cubic BaTiO3 (space group Pm-3m), -1.6% uniaxial strain along [110] by rigid-ion Morse (force field) → volume 12.7 Å3/atom; vs expt.: unstrained BaTiO3 (Pm-3m): volume = 13.61 Å³/atom (diffraction)
ordered Ta0.25Nb0.75Bi (space group Pmm2) by DFT (PBE) → electronic density of states near the Fermi level (within about 0.2 eV) 0.308 states/eV per atom
TaTiRe2 (space group P2/m), (001) biaxial strain, ε = -1.5% by PET-OMAD-S (machine-learned potential) → E(ε) − E(0) 7.007 meV per atom, average in-plane normal stress (+ tensile, − compressive) -4.963 GPa
Ga5AlN5As (space group Cm) by r2SCAN meta-GGA → electronic density of states near the Fermi level (within about 0.4 eV) 0.045 states/eV per atom
Ba3Ni4P4 (space group Immm) by DFT (PBE) → magnetic moment per atom 0.00 μ_B/atom
Ta3SeI7 (space group P6_3mc), external pressure of 8 GPa by DFT-LDA → computed bandgap energy 0.51 eV
BN (space group P-6m2), (0001) biaxial strain, ε = -1.6% by rev-vdW-DF2 → computed smallest direct gap 4.539 eV; vs expt.: BN (hexagonal (layered), P63/mmc): smallest direct gap = 6.42 eV (film, 300 K, photocurrent excitation spectroscopy)
Co2OF3 (space group Imma) by PBE+U → magnetic moment per atom 0.17 μ_B/atom
Co3Pd (space group R-3m), (0001) biaxial strain, ε = -2% by DFT (PBEsol) → magnetic moment per atom 1.32 μ_B/atom
HfNb3O8 (space group Immm), (010) biaxial strain, ε = +1.2% by MACE-MPA-0 (machine-learned potential) → E(ε) − E(0) 4.742 meV per atom, average in-plane normal stress (+ tensile, − compressive) 5.017 GPa
RuNiCu (space group I4mm) by MACE-MPA-0 (machine-learned potential) → formation energy per atom 0.16 eV atom⁻¹
Sr2HfSnO6 (space group Fm-3m), external pressure of 2 GPa by PBE0@PBE → computed bandgap energy 6.36 eV
Ti2HgC2 (space group P4mm), +1.5% strain applied along the [110] axis by DFT (PBE) → volume 17.4 Å3/atom
HfZr2VO8 (space group Amm2) by MACE-MPA-0 (machine-learned potential) → volume 11.3 Å3/atom
Mo3CrN4 (space group C2/m) by DFT-LDA → electronic density of states near the Fermi level (within about 0.4 eV) 0.576 states/eV per atom, max. atomic spin moment ms 0.529 μB
CdCuO2 (space group P3m1) by RPBE → computed bandgap energy 0.00 eV